Computed values

1. Ti₄C₃N (Pm3̄m, cubic): GGA-PBEsol ΔHf -1.21 eV/atom
2. Ba₃Mg₂As₄ (C2/m, monoclinic): GGA-PBEsol lowest zone-centre optic mode frequency (negative when imaginary) 53.80 cm⁻¹
3. Rb2NaTlI4 (P2/m): AK13 (remark: doubtful) harmonic mean of the directional hole effective masses 1.764 mₑ
4. Si (C2/m), +1% uniaxial strain along [100]: PET-OMat-S (machine-learned potential) direction-averaged lattice contribution to the thermal conductivity at 300 K 57.55 W m-1 K-1, mean κ_lat of the monoisotopic crystal at T = 300 K 59.64 W m-1 K-1; vs expt.: unstrained Si (diamond cubic, Fd-3m): thermal conductivity 150 W/(m K) (300 K)
5. Li₂Ca₂SbBi (P6̄m2, hexagonal): HSE calculated band gap Eg 0.87 eV
6. BaNi2P2 (I4/mmm), +3.6% biaxial strain in the (001) plane, other dimensions held: HSE (remark: doubtful: it relaxed to a cell whose proportions differ from the given one's by over 8%) calculated band gap Eg 0.00 eV; vs expt.: unstrained BaNi2P2 (I4/mmm): band gap 0 eV (a metal, no gap)
7. Ba4SrAu2S7O (Cm), +3% biaxial strain in the (100) plane, other dimensions held: r²SCAN calculated Eg^dir 0.536 eV
8. In₆PAs₄Sb (P3m1, trigonal): GGA-PBEsol second-order elastic constant C44 20.76 GPa, Poisson's ratio νH in the Hill approximation 0.303, empirically estimated Vickers hardness 3.708 GPa, isotropic aggregate VP 3.974 km/s, transverse acoustic velocity vT in polycrystalline form 2.113 km/s, elastic Debye temperature θD 229.6 K